At the DFT-HSE06 level, Ba$_2$GdInSe$_5$ (Cmc2$_1$) shows a calculated electronic band gap of 2.01 eV. As measured, it has a band gap of 2.24 eV (diffuse reflectance).

At the DFT-r2SCAN level, the Mössbauer signal from 119Sn nuclei in MnPt$_2$Sn$_4$ (R$\bar{3}$m) shows a mean isomer shift δ with respect to CaSnO$_3$ or SnO$_2$ of 1.91 mm/s.

At the DFT-r2SCAN level, SrAgW2O8 (P-1) shows a CBM effective mass of 3.60 mₑ.

According to DFT-r2SCAN, ScMg2Cu3 (P4/mmm) has an ε″ (interband, 0.5 eV) of 110, an ε″ (interband, 0.75 eV) of 46, an ε″ (interband, 1 eV) of 21, an ε″ (interband, 1.25 eV) of 15, an ε″ (interband, 1.5 eV) of 15 and an ε″ (interband, 2 eV) of 11.

At the r²SCAN+U level, CdNp$_3$O$_{12}$Rb$_4$ (Im$\bar{3}$m) shows a magnetic moment per atom of 0.00 μB/atom.

At the DFT-r2SCAN level, La2InSbO7 (Imma) shows an elastic modulus c$_{11}$ of 261 GPa, an elastic modulus c$_{12}$ of 106 GPa, an elastic modulus c$_{13}$ of 112 GPa, an elastic modulus c$_{22}$ of 286 GPa, an elastic modulus c$_{23}$ of 120 GPa and an elastic modulus c$_{33}$ of 255 GPa.

At the r²SCAN+U+rVV10 level, Cl$_6$Cr$_2$Tl (P2$_1$/m) shows an E$_F$-referenced center of mass of the occupied Cl 3p partial DOS of -4.31 eV.

According to r²SCAN+rVV10, Ni$_3$Te$_2$ (C2/m) has a Fermi-level density of states of 0.74 per eV per atom.